Calculations on Nb2Ni9Cu (P4/mmm) with rMS-RPBEl yield a density of states within about 0.4 eV of the Fermi level of 0.704 states/eV per atom. Calculations on a (010)-oriented La2Fe2Al2C surface (C2/m) (8.4 Å film) with r²SCAN yield a mean distance to the nearest neighbour of 2.180 Å, a distance between the film's outermost nuclei of 6.351 Å and a shortest distance between two atoms of 1.730 Å. Measurements on Al0.4Ga0.6N (alloy, wurtzite, P63mc) find a band gap of 4.22 eV (film, 295 K, optical transmission). With HSEsol, we obtain for a Pb substitutional on Ga (site 1 of 2) in Ga3Al2N5 (Imm2) (1 in 15) a theoretical widest gap near the Fermi level of 2.123 eV, a theoretical gap between filled and empty levels of 0.661 eV, a net spin moment of the cell of 1 μB and a largest spin moment on one atom of 0.194 μB. Calculations on a neutral Zr vacancy in BaZrWN4 (P21/m) (28-atom cell, from the pure elements) with HSE06 yield a defect formation energy of 11.0 eV. With r²SCAN, we obtain for a Hf substitutional on Pd in FeSi-type PdAl (1 in 16) a lattice constant a of 4.907 Å, a mean distance from the doped site to its 13 nearest neighbours of 2.871 Å and a change in volume per atom of 2.619 %. Calculations on the (100) surface of UBiTe (P4/nmm) (8.7 Å film) with PBEsol+D4 yield a work function of 4.0 eV. Experimentally, Fe0.6Ni0.4 (alloy, Fm-3m) has a saturation moment per atom of 1.78 μB (magnetisation). With PBEsol+SOC, we obtain for Fe3Ni2 (Pmna) a net moment of 1.8 μB per atom. With MS0, we obtain for Nb3B4 (Immm) a density of states within about 0.2 eV of the Fermi level of 0.289 states/eV per atom. Calculations on a nanosheet of Bi2Te3 (Pnma) (1 layer) with LDA (remark: doubtful: it includes the strain energy of another functional's geometry) yield an energy of formation of -0.1 eV per atom. With PET-OMAD-S (machine-learned potential), we obtain for InAl2As2Sb (Cm) a bulk modulus of 56 GPa. Calculations on SrCoRuGe2 (I-4m2) with PBEsol yield a bulk modulus of 91 GPa. Calculations on a neutral missing S atom (4-fold site) in MnCr2S4 (P-1) (28-atom cell) with PBEsol yield a mean outward shift of the defect site's first shell of neighbours of 0.131 Å and a largest shift of a host atom of 0.191 Å. Calculations on In substituting for Al in CaAl2Se4 (Cccm) (1 in 12) with DD-r2SCANH yield a theoretical widest gap near the Fermi level of 4.238 eV and a theoretical gap between filled and empty levels of 4.238 eV. With N12, we obtain for a (101)-oriented La2Zr2O5Te2 surface (I4/mmm) (8.1 Å film) an ionization potential of 3.2 eV. With vdW-DF-cx+SOC, we obtain for a neutral missing In atom (site 2 of 4) in In4AlP4Sb (Cm) (30-atom cell) (remark: doubtful: the moment doesn't fit the electron count, so bands are partly filled on this k-mesh) a net spin moment of the cell of 0.815 μB, a largest spin moment on one atom of 0.140 μB and a largest orbital moment on one atom, in size of 0.001 μB. Calculations on the (100) surface of LaZnNiGe2 (I-4m2) (6.2 Å film) with vdW-DF2 (remark: doubtful) yield a density of states within about 0.2 eV of the Fermi level of 0.664 states/eV per atom. With HLE16, we obtain for the (110) surface of In2MnZr2Se6 (C2/m) (10.9 Å film) a largest spin moment on one atom of 4.570 μB. With r²SCAN, we obtain for the (010) surface of Ni2AlP (P21/c) (13.6 Å film) a work function of 4.7 eV. With LDA, we obtain for a (100)-oriented Zr2ZnIn surface (I4/mmm) (6.5 Å film) (remark: doubtful: it includes the strain energy of another functional's geometry) a surface energy of 1.7 J/m². With mTASK, we obtain for a (100)-oriented Ag4Al5 surface (P-1) (16.1 Å film) a work function of 3.8 eV. Calculations on Ag2HgSiOTeSe2 (Cm) with SevenNet-0 (machine-learned potential) yield a bulk modulus of 27 GPa. Calculations on the (11-20) surface of Al5PAsSb3 (R3m) (4.2 Å film) with HSE12 yield a theoretical smallest direct gap of 2.690 eV. Calculations on a neutral native In interstitial in MgInBi (F-43m) (24-atom cell, from the pure elements) with PET-OMAD-S (machine-learned potential) yield a defect formation energy of 0.4 eV. Calculations on the (101) surface of Sc2HfRu3 (P4/mmm) (9.1 Å film) with HSE12 yield a theoretical band gap of 0.0 eV.